Experiment gives AgI (F-43m) a formation enthalpy of -14.91 kcal/mol (zinc blende (γ)). Calculations on AgI [F-43m] with r²SCAN+rVV10 yield a formation energy per atom of -0.25 eV atom⁻¹.
Experimentally, MnMoO4 (C2/m) has a formation enthalpy of -284.8 kcal/mol (298 K, solution calorimetry). Calculations on alpha-manganese(II) molybdate with PBEsol yield a formation energy per atom of -1.81 eV atom⁻¹.
In the lab, Fe3Ga (Fm-3m) shows an ordered moment of 1.7 μB (for Fe). With MS2, we obtain for D03 Fe3Ga a Fe spin magnetic moment ms of 2.00 μ_B.
When MnSn2 (I4/mcm) is measured, a = 6.659 Å (CuAl2 (C16) type, X-ray diffraction). With PBE+D3, we obtain for manganese distannide [I4/mcm] a lattice constant a of 6.546 Å and a cell parameter along the c axis of 5.346 Å.